{"compound": "orthorhombic Pt3Sn2Sb4", "space_group": "No. 61", "method": "r²SCAN", "E_form [eV per atom]": -0.46}
{"compound": "tetragonal Ba2HfO4", "space_group": "No. 139", "method": "r2SCAN+rVV10", "E_form [eV per atom]": -3.49}
{"compound": "hexagonal Ba3GaN3", "space_group": "No. 176", "method": "r²SCAN", "E_form [eV per atom]": -0.70}
{"compound": "Al5Sb3Te3", "space_group": "Pmm2", "method": "r2SCAN+rVV10", "E_form [eV per atom]": -0.36}
{"compound": "trigonal Mg2Sc2Ti2O9", "space_group": "No. 165", "method": "r2SCAN+U+rVV10", "E_form [eV per atom]": -3.46}
{"compound": "stannite CuZn2InS4", "method": "r²SCAN", "E_form [eV per atom]": -0.81}
{"compound": "FeCrTeO6", "space_group": "P42nm", "method": "r2SCAN+rVV10", "E_form [eV per atom]": -1.72}
{"compound": "HfZrN2", "space_group": "R-3m", "method": "r²SCAN", "E_form [eV per atom]": -1.94}
{"compound": "hexagonal CsTlO2", "space_group": "No. 194", "method": "r²SCAN", "E_form [eV per atom]": -1.05}
{"compound": "α2-Ti3Ga", "method": "r²SCAN", "E_form [eV per atom]": -0.35}
{"compound": "monoclinic Bi7V24SbO72", "space_group": "No. 5", "method": "r²SCAN", "E_form [eV per atom]": -2.26}
{"compound": "rhombohedral Pb3CoSn12Te16", "space_group": "No. 160", "method": "r2SCAN+rVV10", "E_form [eV per atom]": -0.28}
{"compound": "tetragonal LaGaAl3", "space_group": "No. 107", "method": "r²SCAN", "E_form [eV per atom]": -0.47}
{"compound": "orthorhombic Ti63Bi", "space_group": "No. 42", "method": "r²SCAN", "E_form [eV per atom]": 0.01}
{"compound": "tetragonal erbium phosphate (ErPO4)", "space_group": "No. 141", "method": "r²SCAN", "E_form [eV per atom]": -3.33, "expt.": "formation enthalpy = -1985 kJ/mol, or -3.429 eV/atom (powder, 298 K, oxide-melt drop solution calorimetry)"}
{"compound": "trigonal Mn2GeI6", "space_group": "No. 162", "method": "r2SCAN+U+rVV10", "E_form [eV per atom]": -0.67}
{"compound": "tetragonal Cu24Sn3RuW4S32", "space_group": "No. 121", "method": "r²SCAN", "E_form [eV per atom]": -0.42}
{"compound": "triclinic Zn4Sn3RuP16O48", "space_group": "No. 1", "method": "r²SCAN", "E_form [eV per atom]": -2.08}
{"compound": "tetragonal LaPd2GaSi", "space_group": "No. 129", "method": "r²SCAN", "E_form [eV per atom]": -0.93}
{"compound": "monoclinic TlAsSe3", "space_group": "No. 4", "method": "HSE06+D3", "E_form [eV per atom]": -0.19}
{"compound": "monoclinic Cu2CdSiSe3S", "space_group": "No. 8", "method": "r²SCAN", "E_form [eV per atom]": -0.52}
{"compound": "tetragonal V3Te2", "space_group": "No. 139", "method": "r2SCAN+rVV10", "E_form [eV per atom]": -0.26}
{"compound": "orthorhombic CsNaTiO3", "space_group": "No. 63", "method": "HSE06", "E_form [eV per atom]": -2.49}
{"compound": "monoclinic Mg12Zn11SiSe24", "space_group": "No. 6", "method": "HSEsol", "E_form [eV per atom]": -1.06}